DFT results

Sn2AsBr [Pmn21], biaxial ε_∥ = -1%, (010) plane
functional: rev-vdW-DF2
mean atomic volume: 29 Å³ per atom

PdPtGeSi [Pm], at 10 GPa
functional: PET-OMAD-S (machine-learned potential)
mean atomic volume: 15 Å³ per atom

SbTaN<sub>2</sub>O [Fmmm, No. 69]
functional: DFT-PBEsol
mean atomic volume: 13 Å³ per atom

Bi<sub>2</sub>Sb<sub>2</sub>S<sub>3</sub>Te<sub>3</sub> [Cm, No. 8]
functional: PET-MAD-S 1.6+D3(BJ) (machine-learned potential)
mean atomic volume: 30 Å³ per atom

RhCu<sub>3</sub>Al<sub>8</sub> [C2, No. 5], biaxial ε<sub>∥</sub> = +1.2%, (001) plane
functional: MACE-MPA-0 (machine-learned potential)
mean atomic volume: 15 Å³ per atom

trimagnesium diantimonide [P-3m1, No. 164]
functional: DFT-r2SCAN
mean atomic volume: 26 Å³ per atom
observed: volume 26.18 Å³/atom (diffraction)

SnGeSb2Te5 [P1]
functional: SevenNet-l3i5 (machine-learned potential)
mean atomic volume: 34 Å³ per atom

ZnSnPAs [Pmm2, No. 25]
functional: rev-vdW-DF2
mean atomic volume: 25 Å³ per atom